DFT results

| Formula | Symmetry | Case | Functional | Result | experiment |
|---|---|---|---|---|---|
| Sc6Fe2In | Immm | - | r²SCAN | largest atomic magnetic moment 2.23 μ_B; net magnetization 0.08 T; absolute value of the spin polarization at E_F 5 %; min(E_non-FM) − E_FM 12 meV per magnetic atom | - |
| paramelaconite (Cu₄O₃) | - | - | r2SCAN+U+rVV10 | V/N 11.8 Å³/atom | volume = 12.09 Å³/atom (diffraction) |
| Hf₂CoIn | C2/m, No. 12 | - | r²SCAN | calculated electronic band gap 0.00 eV | - |
| TiFeCoGe | F-43m, No. 216 | - | the RPA on formation and cohesion (on r2SCAN's orbitals) | E_coh (RPA) 4.57 eV per atom | - |
| Ti₃SbN(310) surface | Pm-3m, No. 221 | - | r²SCAN | work function φ 3.52 eV | - |
| half-Heusler LiMgP(331) surface | - | - | r2SCAN+rVV10 | specific surface energy 0.92 J/m² | - |
| Zr₂PbC MAX phase | - | - | r²SCAN | magnetic moment per atom 0.00 μ_B/atom | - |
| LiCaMgSiN3 | C2/m | (111) surface | r²SCAN | specific surface energy 1.35 J/m² | - |
| magnesium scandium sulfide thiospinel | - | - | r²SCAN | V/N 21.6 Å³/atom | volume = 21.43 Å³/atom (diffraction) |
| Ni4Ir | I4/m | (231) surface | r²SCAN | specific surface energy 2.37 J/m² | - |
| Rb3AuSn4 | Pmmn | - | HSEsol | magnetic moment per atom 0.00 μ_B/atom | - |
| LaNiSi2 | Cmcm | - | r²SCAN | theoretical density 5.85 g/cm³; energy above the convex hull of competing phases -25 meV/atom; E_coh per atom 5.31 eV per atom; electronic DOS g(E_F) 0.41 per eV per atom | - |